* potassium strontium vanadium oxide KSr₂V₃O₁₀ (#123): PBE+U total magnetic moment per atom 0.00 μB per atom
* bixbyite vanadium sesquioxide: HSEsol total magnetic moment per atom 0.80 μB per atom
* Mo3VS8 (P-6m2): r2SCAN+rVV10 total magnetic moment per atom 0.08 μB per atom
* vanadium cobalt germanide VCo₂Ge (#225), in the VCo₂Si lattice: PBE total magnetic moment per atom 0.73 μB per atom
* NiPS₃ (nickel phosphorus trisulfide) (#12), +2.4% uniaxial deformation along [010]: LDA (remark: not the ground state) total magnetic moment per atom 0.00 μB per atom
* manganese germanide Mn₃Ge (#194): r2SCAN total magnetic moment per atom 1.82 μB per atom [measured: Mn3Ge (D0_22, I4/mmm): saturation moment per atom 0.23 μB (298 K, composition Mn3.4Ge)]
* titanium yttrium aluminum oxide TiYAl₂O₆ (#123): BLYP total magnetic moment per atom 0.10 μB per atom
* B20 manganese monogermanide: PBEsol total magnetic moment per atom 0.95 μB per atom [measured: saturation moment per atom 0.95 μB (B20, in a saturating field, 5 K, approximate; field-induced technical saturation above about 13 T, helimagnet, magnetization curves)]
* CrPS4, sheet: HSE03 total magnetic moment per atom 0.50 μB per atom
* titanium chromium nitride Ti₃Cr₂N₅ (#12): r2SCAN total magnetic moment per atom 0.42 μB per atom
* KMnP₂S₇ (#5): LDA total magnetic moment per atom 0.36 μB per atom
* Fe₇Pt₈Ni intermetallic (#65): AM05 total magnetic moment per atom 1.47 μB per atom
* tungsten titanium oxide WTi₃O₈ (#21): PBEsol total magnetic moment per atom 0.10 μB per atom
* niobium tungsten vanadium oxide Nb₂WVO₈ (#47): PBE total magnetic moment per atom 0.21 μB per atom
* hafnium vanadium selenide HfVSe₄ (#65): WC total magnetic moment per atom 0.18 μB per atom
* CaY2CrO6 (R-3), -3% biaxial strain in the (0001) plane, other dimensions held: PBEsol total magnetic moment per atom 0.20 μB per atom
* lanthanum titanium aluminum oxide La₃TiAl₂O₉ (#65), +1.6% isotropic strain within the (001) plane: PBEsol total magnetic moment per atom 0.06 μB per atom
* iron bismuth phosphide Fe₄BiP (#99): revPBE total magnetic moment per atom 0.00 μB per atom
* CoCu intermetallic (#187): PBE total magnetic moment per atom 0.83 μB per atom
* gadolinium iron platinum antimonide Gd₃Fe₂Pt₅Sb₄ (#12): PBE+U total magnetic moment per atom 1.92 μB per atom
* tungsten molybdenum rhenium sulfide WMo₂ReS₈ (#156), -2% isotropic strain within the (0001) plane: PBE+D3(BJ) total magnetic moment per atom 0.00 μB per atom
* TiCrCN (#160), in the TiMoCN lattice: PBE total magnetic moment per atom 0.56 μB per atom
* NaFeO₂ (sodium ferrite) (#12), +2.4% isotropic strain within the (100) plane: PW91+U total magnetic moment per atom 0.00 μB per atom [measured: unstrained NaFeO2 (R-3m): saturation moment per atom 1.25 μB (in a saturating field, pulsed-field magnetization to 25 T)]
* rubidium sodium nickel fluoride RbNa₂NiF₅ (#127): PBE+U total magnetic moment per atom 0.22 μB per atom
* TaReS₂Se₂ (#156): PBE+D3(BJ) total magnetic moment per atom 0.04 μB per atom
* VSiCSn (#160): rev-vdW-DF2 total magnetic moment per atom 0.40 μB per atom
* Co (cobalt) (#139): PBE total magnetic moment per atom 1.69 μB per atom [measured: Co (P63/mmc): saturation moment per atom 1.7 μB (bulk)]
* Ni2SbVO6 (R3): r2SCAN total magnetic moment per atom 0.20 μB per atom
* Sc6Cr2CN (Fm-3m): PBE total magnetic moment per atom 0.98 μB per atom
* CoFe intermetallic (#166): optB88-vdW total magnetic moment per atom 2.03 μB per atom [measured: CoFe (Pm-3m): saturation moment per atom 2.5 μB (0 K)]
* ThCr2Si2-type BaCo₂As₂, spins antiparallel between neighbouring (001) planes: LAK total magnetic moment per atom 0.00 μB per atom
* La2TiFeO6 (R-3), +2% biaxial strain in the (0001) plane, other dimensions held: PBE total magnetic moment per atom 0.40 μB per atom